| Formula | Symmetry | System | Functional | Remark | V/N [Å^3/atom] | lab value |
|---|---|---|---|---|---|---|
| Rb2Na2MgZn3As4 | No. 42 | external pressure of 4.5 GPa | DFT (LDA) | - | 20.9 | - |
| Rb4ClBr3 | No. 221 | - | PET-MAD-S 1.6+D3(BJ) (machine-learned potential) | - | 39.3 | - |
| HfAs2 (hafnium arsenide) | No. 129 | - | DFT-PBEsol | - | 18.4 | - |
| Ni2AlGe | P4/mmm | - | r²SCAN-L | - | 12.1 | - |
| Sc2AgIn intermetallic | No. 225 | - | r²SCAN+SOC | - | 21.3 | - |
| AgCuAl2Se4 | I-4 | - | DFT-r2SCAN | - | 23.1 | - |
| ZrTiW2N2 (zirconium titanium tungsten nitride) | No. 38 | - | DFT-HSE06 | - | 12.9 | - |
| K2Na2HgAs2 | R-3m | - | DFT-r2SCAN | - | 33.4 | - |
| Ca3GaO (calcium gallium oxide) | No. 221 | biaxially strained by -0.8% in the (001) plane | r²SCAN+rVV10 | doubtful: the k-mesh, or the interpolation on it, may be too coarse | 21.5 | - |
| VGe (vanadium germanide) | No. 198 | - | DFT-HSE06 | - | 14.0 | - |
| MgGa5O8 (magnesium gallium oxide) | No. 216 | - | DFT-r2SCAN | - | 10.6 | - |
| Ag2S3 (silver sulfide) | No. 43 | - | PET-OMat-S (machine-learned potential) | doubtful: it relaxed to a cell whose proportions differ from the given one's by over 8% | 25.5 | - |
| NbPt2 | Immm | - | PET-OMat-S (machine-learned potential) | - | 16.2 | volume = 15.60 Å³/atom (diffraction) |
| MgTiIrAl intermetallic | No. 216 | - | DFT-PBEsol | - | 14.8 | - |
| MoIr3Al2 | P4/mmm | - | PET-OMAD-S (machine-learned potential) | - | 13.8 | - |
| NbCo | Pmma | - | DFT-HSE06 | - | 13.7 | - |